Computed values

Within LDA, tetragonal CdHgS₂ [P-4m2] is found to have a density of 6.466 g/cm³, a mean distance to the nearest neighbour of 2.498 Å, a lattice constant a of 4.096 Å, a lattice constant c of 5.773 Å and a mean distance from the S site to its 4 nearest neighbours of 2.505 Å.
trigonal ZrTiS₃Se [P3m1] was studied in r2SCAN+D3(BJ), where its formation energy equals -1.6 eV per atom.
Within MACE-MPA-0 (machine-learned potential), SiC4 [R3m] (-2% biaxial strain in the (0001) plane) is found to have a volume of 7 Å³ per atom.
orthorhombic Ti₃NbCo₁₂ [Cmmm] (at a pressure of 10 GPa) was studied in GGA-PBEsol, where its lattice constant a equals 6.982 Å, its lattice constant b equals 9.888 Å, its lattice constant c equals 4.942 Å, its density equals 9.187 g/cm³, its mean distance to the nearest neighbour equals 2.452 Å and its shortest distance from Co to its first shell of neighbours equals 2.449 Å.
Within GFN1-xTB (tight binding), trigonal Al₆P₅As [P3m1] ((0001)-plane biaxial strain: +2%) is found to have an energy relative to the unstrained cell of 7.172 meV/atom and a mean in-plane stress, positive in tension of 2.599 GPa.
Cd3PSb [Pmm2] was studied in PET-OMAD-S (machine-learned potential), where its volume equals 26 Å³ per atom.
Within HSE06@PBE, alpha-lithium gallium oxide is found to have a calculated smallest direct gap of 5.902 eV. Experiment gives LiGaO2 (orthorhombic, Pna21) a band gap of 5.6 eV.
tetragonal WMoO₆ [P4cc] ((001)-plane biaxial strain: -1.5%) was studied in r²SCAN, where its lattice constant a equals 5.120 Å, its lattice constant c equals 8.102 Å, its density equals 5.877 g/cm³, its mean distance to the nearest neighbour equals 1.807 Å, its shortest distance from Mo to its first shell of neighbours equals 1.705 Å and its longest distance from Mo to its first shell of neighbours equals 1.888 Å.
Within GGA-PBE, BaTiS2H2 [Pmm2] is found to have a formation energy of -0.9 eV per atom.
rhombohedral Zr₂FeNi₃ [R-3m] was studied in EAM (force field), where its shear modulus (Hill average) equals 73.22 GPa, its Young's modulus (Hill average) equals 190.9 GPa, its elastic constant C11 equals 281.5 GPa, its elastic constant C12 equals 115.2 GPa, its elastic constant C13 equals 101.4 GPa and its elastic constant C33 equals 263.2 GPa.
La2BiNiO6 [P4/mmm] was studied in GGA-PBEsol, where its net magnetic moment equals 0.0 μB per atom.
monoclinic SnPTe₃ [P2₁/c] was studied in MACE-MPA-0 (machine-learned potential), where its lowest optical phonon at the zone centre (negative if imaginary) equals 23.53 cm⁻¹.
TiRu2IrO8 [P2/m] was studied in GGA-PBE, where its formation energy equals -1.5 eV per atom.
nitratine (sodium nitrate) was studied in GGA-PBEsol, where its volume equals 12 Å³ per atom. In experiments on it, the volume is 12.69 Å³/atom (diffraction).
GeSi2 [C2/m] was studied in GFN1-xTB (tight binding) (remark: without LO-TO splitting), where its highest zone-center phonon frequency equals 436 cm⁻¹.
trigonal WHf₂SiO₈ [P3m1] (at a pressure of 8 GPa) was studied in MACE-MPA-0 (machine-learned potential), where its volume equals 24 Å³ per atom.